β-quartz GeO2 in P6222; DFT-r2SCAN; formation energy -1.71 eV per atom; vs experiment: GeO2 (phase not stated): formation enthalpy = -580 kJ/mol (298 K)
TiNbSiGe in Cm, neutral interstitial H atom, relative to the pure elements, supercell of 32 atoms; MACE-MPA-0 (machine-learned potential); formation energy 0.76 eV
B1 TlCl, neutral interstitial Cu atom, 32-atom host supercell, Tl-rich regime; optB88-vdW (remark: doubtful: it includes the strain energy of another functional's geometry); formation energy 2.34 eV
vacancy-ordered double perovskite Cs2TeCl6 in Fm-3m, (1 1 1) surface, 6.0 Å thick film; PBEsol+D3; ionization energy 6.23 eV
MgZn2O3 in Cm, In at the Zn position (site 1 of 4), 12.5% In-doped; DFT-PBEsol; lattice constant a 11.93 Å; lattice constant b 3.291 Å; lattice constant c 7.715 Å; mean distance from the doped site to its 4 nearest neighbours 2.103 Å; change in volume per atom 3.632 %
LaYAl2O6 in R32, neutral O vacancy (6-fold site), 40-atom cell, from the pure elements; DFT-PBE (remark: doubtful: it includes the strain energy of another functional's geometry); formation energy 6.07 eV
Al2AsSb in P3m1, (11-20) surface, 8.4 Å thick film; DFT-PBEsol; ionization energy 5.17 eV
Sc2TiRu3 in P-3m1; DFT-PBEsol (remark: doubtful); density of states within about 0.4 eV of the Fermi level 0.637 states/eV per atom
FeNi6Sb in P4/mmm, neutral vacant Ni site (next to 4 Fe and 8 Ni), calculated in a cell of 32 atoms; DFT-PBEsol; mean outward shift of the defect site's first shell of neighbours -0.034 Å; largest shift of a host atom 0.046 Å
ScInGa2O6 in P-3m1; PBE+rVV10L; hole mass (harmonic mean over directions) 2.286 m_e
Y3TaO7 in Cmcm; DFT-PBE; volume 13.3 Å³ per atom; vs experiment: Y3TaO7 (C2221): volume = 13.17 Å³/atom (diffraction)
BiSb3S2Te4 in Cm, neutral vacant S site (next to 3 Sb), calculated in a cell of 30 atoms; PBE+D3(BJ); mean outward shift of the defect site's first shell of neighbours -0.075 Å; largest shift of a host atom 0.114 Å
InAlO3 in R3c; DFT-PBEsol; calculated smallest direct gap 2.450 eV
NaSnN in P6_3mc, (11-20) surface, 5.0 Å thick film; vdW-DF-C09 (remark: doubtful: it includes the strain energy of another functional's geometry); surface energy 1.03 J/m²
Cd2SeS in P-4m2; PBE+D3; volume 26.6 Å³ per atom
GeBiSbSe4, Sn at the Sb position in a sheet, 1 of 4 replaced; DFT-HSE06; largest spin moment on one atom 0.110 μB